Q: What does HSE06 give for Sr3TiPbO7 (I4mm)?
A: The calculated band gap E_g is 2.47 eV.

Task: estimate the rev-vdW-DF2 result for mercury monoxide (HgO) (P3₂21, No. 154) (+2% uniaxial strain along [11-20], other dimensions held) (remark: doubtful: the k-points may have missed a band edge, or a crossing of bands).
Answer: electron effective mass m* 1.84 m_0

Q: What does SG4 give for dialuminum tritelluride (Al₂Te₃) (I4₁md, No. 109) (+3.6% uniaxial strain along [110])?
A: The energy relative to the unstrained structure is 1.853 meV/atom and the longitudinal stress in uniaxial tension (+) or compression (−) is 0.563 GPa.

Task: estimate the r2SCAN+rVV10 result for Al₅FePdSr (Imm2, No. 44).
Answer: net magnetic moment μ 0.28 μB/atom

Q: What does LDA give for IrCr₂ (C2/m, No. 12)?
A: The density of electronic states g(E) within roughly 0.2 eV on either side of the Fermi level is 0.953 states/eV per atom.

When PdMn (P4/mmm) is measured, the volume is 14.84 Å³/atom (diffraction).
Task: estimate the OFR2 result for PdMn (P4/mmm, No. 123) (remark: not the ground state).
Answer: average volume per atom 14.6 A^3/atom

Q: What does PET-OMat-S (machine-learned potential) give for Ta₂Si₅C₇ (R3m, No. 160)?
A: The bulk modulus is 195 GPa.

Q: What does HSE06 give for Sb2O2Te (I4/mmm)?
A: The average volume per atom is 18.4 A^3/atom.